Within LDA, AlGaS2Se [Cm] (biaxial ε_∥ = +1%, (100) plane) is found to have a volume of 22 Å³/atom.
HfO4Zr [I-4m2] was studied in PBEsol, where its volume equals 14 Å³/atom.
Within PET-OMAD-S (machine-learned potential), MgGeP2O8 [C2/m] is found to have a shear modulus (Hill average) of 71.82 GPa, a Young's modulus (Hill average) of 171.2 GPa, a Poisson's ratio (Hill average) of 0.192, a longitudinal speed of sound in a polycrystal of 7.078 km/s, a transverse speed of sound in a polycrystal of 4.371 km/s and an elastic Debye temperature of 654.3 K.
VWRhAg [Pmmm] was studied in PBEsol, where its lowest optical phonon at the zone centre (negative if imaginary) equals 93.35 cm⁻¹.
Within HSE06, BN [F-43m] (biaxial ε_∥ = +2.4%, (110) plane) is found to have a calculated band gap of 5.7 eV. In experiments on unstrained BN (zinc blende, F-43m), the band gap is 6.2 eV (soft x-ray emission spectroscopy).
Within r2SCAN, AlZn3 [R-3m] (+3% biaxial strain in the (0001) plane) (remark: doubtful) is found to have a mean Fermi velocity of 14.69 10⁵ m/s.
Within r2SCAN, Cr3Si-type PtV3 (+1.5% uniaxial deformation along [110]) is found to have a calculated band gap of 0.0 eV. Experiment gives unstrained PtV3 (A15, Pm-3n) a band gap of 0 eV (a metal, no gap).
Within PBEsol, KScO2 [P63/mmc] (on the lattice of KLuO2) is found to have a static dielectric constant of 37.
Within WC, Al3InN4 [P3m1] (+2.4% biaxial strain parallel to (0001), zero out-of-plane strain) is found to have an energy relative to the unstrained cell of 17.13 meV/atom and a mean in-plane stress, positive in tension of 9.186 GPa.
Within AM05, Nb2Pt3 [I4/mmm] is found to have a formation energy of -0.5 eV/atom.
H2SSeSr [P3m1] was studied in rev-vdW-DF2, where its highest zone-centre vibration of the computed cell equals 2559 cm⁻¹ and its energy of mixing from SrH2S2 and SrH2Se2 in the P-3m1 structure equals 1.353 meV/atom.
Within PBEsol, TaIr2Cu [P4/mmm] is found to have a formation energy of -0.4 eV/atom.